DFT results

Mn1 O3 Zn1 (R32) ((0001) biaxial strain, ε = -3%) was studied in DFT-r2SCAN, where its largest spin moment on one atom equals 2.396 μB.
Within DFT-PBEsol, a sheet of As2Se3 (+1.6% uniaxial strain along a shortest lattice vector) is found to have a lowest optical phonon at the zone centre (negative if imaginary) of 22.54 cm⁻¹.
Within PBE+D3(BJ), Mo1 S4 Ta1 (P6̄m2) is found to have a lattice constant a of 3.228 Å, a lattice constant c of 11.99 Å, a density of 6.216 g/cm³, a mean distance to the nearest neighbour of 2.434 Å, a shortest distance from Ta to its first shell of neighbours of 2.452 Å and a longest distance from Ta to its first shell of neighbours of 2.452 Å.
ordered Ge₀.₇Sn₀.₃ (Imm2) was studied in GFN1-xTB (tight binding) (remark: without LO-TO splitting), where its highest zone-center phonon equals 258 cm-1.
Within LDA+SOC, Hf1 Mo1 S4 (P6̄m2) ((0001) biaxial strain, ε = -1%) is found to have a theoretical band gap of 0.00 eV.
Cu1 Na2 Nb1 O4 (P6̄m2) (pressure: 6 GPa) was studied in DFT-PBE, where its lattice constant a equals 3.452 Å, its lattice constant c equals 9.783 Å, its density equals 4.382 g/cm³, its mean distance to the nearest neighbour equals 2.008 Å, its shortest distance from O to its first shell of neighbours equals 1.878 Å and its longest distance from O to its first shell of neighbours equals 1.993 Å.
Within SCAN, C1 Si5 (P3m1) (keeping the Ge₅C lattice) is found to have a density of states within about 0.2 eV of the Fermi level of 0.044 states/eV per atom.
S1 Se1 Sn1 (P6₃mc) ((0001) biaxial strain, ε = +1.6%) was studied in PBE+D3(BJ), where its lowest optical phonon at the zone centre (negative if imaginary) equals 28.39 cm⁻¹.
Within DFT-PBEsol, A15 Nb₃Pt (Pm3̄n) ((111) biaxial strain, ε = -1.5%) is found to have a volume of 16.6 Å³/atom. As measured, unstrained Nb3Pt (Pm-3n) has a volume of 17.13 Å³/atom (diffraction).
Hf2 O6 Pb1 Sn1 (Amm2) was studied in SevenNet-0+D3(BJ) (machine-learned potential), where its formation energy equals -2.65 eV/atom.
lead(II) zirconate (PbZrO₃) (P4mm) ((100) biaxial strain, ε = +3.6%) was studied in rVV10, where its electron effective mass equals 0.35 m_e.
Within DFT-r2SCAN, a freestanding sheet of ordered W₀.₅Mo₀.₅O₃ (+1% in-plane biaxial strain) is found to have a mean distance to the nearest neighbour of 1.777 Å, a height between the outermost atoms of 6.280 Å, a shortest distance from Mo to its first shell of neighbours of 1.669 Å and a longest distance from Mo to its first shell of neighbours of 2.131 Å.
Pd5 Se1 Zn1 (P4/mmm) was studied in DFT-PBEsol, where its density of states within about 0.2 eV of the Fermi level equals 0.250 states/eV per atom.
Within GFN1-xTB (tight binding), Bi5 Sb1 Te6 (P3m1) ((0001) biaxial strain, ε_∥ = +1.5%, ε_⊥ = 0) is found to have an energy relative to the unstrained cell of 5.565 meV/atom and a mean in-plane stress, positive in tension of 1.851 GPa.
TaNbN2 (Pm) (+2% biaxial strain in the (001) plane, other dimensions held) was studied in DFT-PBE, where its mean distance to the nearest neighbour equals 2.254 Å, its shortest distance from Ta to its first shell of neighbours equals 2.236 Å and its longest distance from Ta to its first shell of neighbours equals 2.280 Å.
Within MACE-MPA-0 (machine-learned potential), Ge2 Pb1 Se1 Te2 (P3m1) is found to have a lowest optical phonon at the zone centre (negative if imaginary) of 39.98 cm⁻¹.
Within DFT-PBE, GaAlNP (P3m1) (-3% biaxial strain in the (0001) plane) is found to have a volume of 14.8 Å³/atom.
Within DFT-PBE, As3 Dy1 Fe1 (C2/m) is found to have a formation energy of -0.48 eV/atom.
Li2ScAsS4 (C2/m) was studied in DFT-r2SCAN, where its formation energy equals -1.34 eV/atom.
La2 Lu1 O6 Y1 (Pm) ([100] axis strained uniaxially by -1.5%) was studied in MACE-MPA-0 (machine-learned potential), where its volume equals 14.8 Å³/atom.
Co2 Cs2 O7 Zn4 (P4₂/mnm) was studied in PBE+U, where its volume equals 14.6 Å³/atom.
Within PBE+D3(BJ), Br1 Cu2 Sb1 (P3m1) (pressure: 0.5 GPa) is found to have a volume of 23.0 Å³/atom.
Within DFT-PBE, Ba1 Ca1 Mg2 O4 (P4/mmm) is found to have a theoretical band gap of 0.40 eV.
Within PBE+D3(BJ), GaS (P-6m2) (+3% biaxial strain in the (0001) plane, other dimensions held) is found to have an energy relative to the unstrained cell of 15.01 meV/atom and a mean in-plane stress, positive in tension of 3.713 GPa.